Ag by DFT (r2SCAN) => polarization-averaged intraband plasma energy 9.222 eV, bulk resistivity × MFP, directional mean 8.637 10⁻¹⁶ Ω m²; vs measured: plasma energy 8.88 eV (Drude fit to reflectance)
Pb (space group Fm-3m) by SCAN => polarization-averaged intraband plasma energy 9.413 eV, bulk resistivity × MFP, directional mean 8.231 10⁻¹⁶ Ω m²; vs measured: plasma energy 7.36 eV (Drude fit by eye to infrared optical constants)
SnPb (space group P4/mmm), 1/1 superlattice by DFT (LDA) => polarization-averaged intraband plasma energy 8.850 eV, free-carrier plasma energy in the ab plane 9.065 eV, intraband plasma frequency ω_p (E ∥ c) 8.404 eV, bulk resistivity × MFP, directional mean 8.342 10⁻¹⁶ Ω m², in-plane ρλ product 8.029 10⁻¹⁶ Ω m², ρ_0λ along c 9.047 10⁻¹⁶ Ω m²
Pd (space group Fm-3m) by RPBE => polarization-averaged intraband plasma energy 7.027 eV, bulk resistivity × MFP, directional mean 4.352 10⁻¹⁶ Ω m²; vs measured: plasma energy 6.5 eV (crystalline, Drude fit)
PtAu (space group P4/mmm), 1/1 superlattice by DFT (r2SCAN) => polarization-averaged intraband plasma energy 7.037 eV, free-carrier plasma energy in the ab plane 7.256 eV, intraband plasma frequency ω_p (E ∥ c) 6.577 eV, bulk resistivity × MFP, directional mean 7.979 10⁻¹⁶ Ω m², in-plane ρλ product 7.261 10⁻¹⁶ Ω m², ρ_0λ along c 9.946 10⁻¹⁶ Ω m²